First-principles data

Task: estimate the DFT-LDA result for cadmium substituting for aluminum (CdAl) (next to 3 As and 1 Sb) in Al₂AsSb in R3m, No. 160 (1-in-14 replacement).
Answer: cell length a 4.139 Å, lattice parameter c 20.61 Å, mean dopant-site bond length (CN = 4) 2.646 Å and per-atom volume change ΔV/V0 0.731 %

Task: estimate the r2SCAN meta-GGA result for tellurium substituting for arsenic (TeAs) in AlAsIn₂P₂ in P3m1, No. 156 (1-in-4 replacement).
Answer: cell length a 4.149 Å, lattice parameter c 10.23 Å, mean dopant-site bond length (CN = 4) 2.839 Å and per-atom volume change ΔV/V0 2.675 %

Task: estimate the DFT (PBEsol) result for Co₂NiPd in Pmmm, No. 47.
Answer: cell length a 2.545 Å, b-axis length 3.583 Å, lattice parameter c 5.073 Å, mass density 10.15 g/cc, mean nearest-neighbor separation 2.415 Å and shortest nearest-neighbor distance 2.319 Å

Q: What does r2SCAN meta-GGA give for O₅Ta₂ in Cm, No. 8?
A: The cell length a is 12.65 Å, the b-axis length is 6.989 Å, the lattice parameter c is 7.148 Å, the mass density is 8.202 g/cc, the mean nearest-neighbor separation is 1.934 Å and the cell angle beta (conventional cell) is 121.8 degrees.
When O5Ta2 (rhombic) is measured, the density is 8.2 g/cm³.

Task: estimate the DFT (PBEsol) result for oxygen substituting for nitrogen (ON) (site 6 of 8) in GeN₈Si₅ in Pm, No. 6 (1-in-16 replacement).
Answer: cell length a 7.693 Å, b-axis length 2.954 Å, lattice parameter c 7.728 Å, mean dopant-site bond length (CN = 3) 1.811 Å and per-atom volume change ΔV/V0 1.132 %

Q: What does r2SCAN meta-GGA give for N₅NbTi₃Zr in I4mm, No. 107?
A: The cell length a is 3.086 Å and the lattice parameter c is 21.81 Å.

Task: estimate the DFT (PBEsol) result for Cd₂S₅Zn₃ in R3m, No. 160.
Answer: cell length a 3.904 Å, lattice parameter c 48.49 Å, mass density 4.524 g/cc, mean nearest-neighbor separation 2.357 Å and shortest nearest-neighbor distance 2.308 Å

Q: What does DFT (PBE) give for nickel substituting for lithium (NiLi) (4-fold site) in ILi₄N in R3̄m, No. 166 (with 25% nickel)?
A: The cell length a is 3.852 Å, the lattice parameter c is 21.47 Å, the mean shortest interatomic distance from the doping site is 1.808 Å and the per-atom volume change ΔV/V0 is -2.860 %.

Q: What does DFT (PBEsol) give for beryllium substituting for aluminum (BeAl) (site 1 of 5) in Al₅As₅Ga₂Sb₂ in Cm, No. 8 (1-in-15 replacement)?
A: The cell length a is 7.040 Å, the b-axis length is 4.064 Å, the lattice parameter c is 23.61 Å, the mean dopant-site bond length (CN = 4) is 2.350 Å and the per-atom volume change ΔV/V0 is -1.548 %.

Task: estimate the DFT (PBE) result for nitrogen substituting for oxygen (NO) (3-fold site) in Al₂GaInO₆ in R3, No. 146 (with 8.33% nitrogen).
Answer: cell length a 5.093 Å, lattice parameter c 13.54 Å, mean dopant-site bond length (CN = 3) 1.996 Å and per-atom volume change ΔV/V0 1.083 %

Task: estimate the DFT (PBEsol) result for Cu₂O₆PtW in R3̄, No. 148.
Answer: cell length a 5.168 Å and lattice parameter c 13.65 Å

Task: estimate the DFT (PBE) result for HfSi₄Ti in Amm2, No. 38.
Answer: cell length a 3.618 Å, b-axis length 3.613 Å, lattice parameter c 14.14 Å, mass density 6.086 g/cc, mean nearest-neighbor separation 2.538 Å and shortest nearest-neighbor distance 2.409 Å

Q: What does r2SCAN meta-GGA give for Pb substituting for In (site 2 of 3) in In3Al2As5 in R3m (1 in 12)?
A: The cell length a is 4.204 Å, the lattice parameter c is 51.89 Å, the mean dopant-site bond length (CN = 4) is 2.751 Å and the per-atom volume change ΔV/V0 is 1.192 %.

Task: estimate the DFT (PBE) result for S₂Sn in Pa3̄, No. 205.
Answer: cell length a 6.392 Å, mass density 4.650 g/cc, mean nearest-neighbor separation 2.615 Å and shortest nearest-neighbor distance 2.615 Å
Measurements on S2Sn (hexagonal, P-3m1) find a density of 4.51 g/cm³.

Q: What does DFT (PBE) give for WAlBi in I4mm?
A: The cell length a is 3.523 Å and the lattice parameter c is 9.119 Å.

Q: What does PBE+D3(BJ) give for Mo₂SSeTe₂ in P3m1, No. 156?
A: The cell length a is 3.351 Å and the lattice parameter c is 12.97 Å.

Q: What does DFT (PBEsol) give for C₅Si₃W₂ in R3m, No. 160?
A: The cell length a is 3.095 Å and the lattice parameter c is 40.59 Å.

Task: estimate the DFT (PBEsol) result for CdMgTe₂ in P3m1, No. 156.
Answer: cell length a 4.576 Å, lattice parameter c 7.463 Å, mass density 4.810 g/cc, mean nearest-neighbor separation 2.796 Å and shortest nearest-neighbor distance 2.786 Å

Task: estimate the r2SCAN meta-GGA result for TaW in Cmmm, No. 65.
Answer: cell length a 3.222 Å, b-axis length 4.633 Å and lattice parameter c 4.515 Å

Q: What does DFT (PBEsol) give for manganese substituting for titanium (MnTi) in rock salt CTi (1-in-16 replacement)?
A: The cell length a is 4.278 Å, the mean dopant-site bond length (CN = 6) is 2.107 Å and the per-atom volume change ΔV/V0 is -1.038 %.

Task: estimate the r2SCAN meta-GGA result for V substituting for Ti in HfZrTi2Si8 in Cm (1 in 4).
Answer: cell length a 7.164 Å, b-axis length 7.205 Å, lattice parameter c 7.273 Å, mean dopant-site bond length (CN = 10) 2.640 Å and per-atom volume change ΔV/V0 -1.135 %

Q: What does r2SCAN meta-GGA give for Sb substituting for Sn in Si4Ge3Sn in P1 (1 in 4)?
A: The cell length a is 3.981 Å, the b-axis length is 6.930 Å, the lattice parameter c is 6.976 Å, the mean dopant-site bond length (CN = 4) is 2.611 Å and the per-atom volume change ΔV/V0 is 0.153 %.

Q: What does DFT (PBEsol) give for rock salt LuS in Fm3̄m, No. 225?
A: The cell length a is 5.307 Å, the mass density is 9.199 g/cc, the mean nearest-neighbor separation is 2.654 Å and the shortest nearest-neighbor distance is 2.654 Å.
Measurements on it find a = 5.32 Å (diffraction).

Q: What does r2SCAN meta-GGA give for hafnium substituting for zirconium (HfZr) in N₄Ti₃Zr in Pm3̄m, No. 221 (1-in-4 replacement)?
A: The cell length a is 4.344 Å, the mean dopant-site bond length (CN = 6) is 2.151 Å and the per-atom volume change ΔV/V0 is -0.379 %.

Q: What does DFT (PBE) give for MgO₃Zn₂ in P2₁, No. 4?
A: The cell length a is 3.297 Å, the b-axis length is 5.264 Å and the lattice parameter c is 8.677 Å.

Task: estimate the r2SCAN meta-GGA result for SrSnO3 in Imma.
Answer: cell length a 5.718 Å, b-axis length 8.050 Å and lattice parameter c 5.763 Å

Q: What does DFT (PBEsol) give for N substituting for O (next to 3 Cd and 1 Zn) in CdZnO2 in P3m1 (under -2.4% of biaxial strain in the (0001) plane (on the ordered crystal's own axes), 25% N)?
A: The cell length a is 3.292 Å, the lattice parameter c is 5.798 Å, the mean dopant-site bond length (CN = 4) is 2.104 Å and the per-atom volume change ΔV/V0 is 0.691 %.

Task: estimate the DFT (PBEsol) result for As substituting for Sb in zinc-blende GaSb in F-43m (1 in 16).
Answer: cell length a 6.085 Å, mean dopant-site bond length (CN = 4) 2.496 Å and per-atom volume change ΔV/V0 -1.337 %

Task: estimate the DFT (PBEsol) result for gallium substituting for silicon (GaSi) in C₂SiZr in P6₃mc, No. 186 (1-in-8 replacement).
Answer: cell length a 3.307 Å, lattice parameter c 11.21 Å and per-atom volume change ΔV/V0 1.077 %

Task: estimate the DFT (PBE) result for PtCu2 in Immm.
Answer: cell length a 2.732 Å, b-axis length 3.679 Å, lattice parameter c 7.964 Å, mass density 13.37 g/cc, mean nearest-neighbor separation 2.636 Å and shortest nearest-neighbor distance 2.634 Å

Q: What does DFT (PBEsol) give for Al substituting for Zn (site 2 of 2) in Cd2ZnSe3 in P3m1 (1 in 6)?
A: The cell length a is 4.196 Å, the lattice parameter c is 20.77 Å, the mean dopant-site bond length (CN = 4) is 2.472 Å and the per-atom volume change ΔV/V0 is 1.213 %.

Q: What does DFT (PBEsol) give for Ge₄N₈SiSn in C2/m, No. 12?
A: The cell length a is 10.13 Å, the b-axis length is 5.840 Å, the lattice parameter c is 5.895 Å and the cell angle beta (conventional cell) is 125.0 degrees.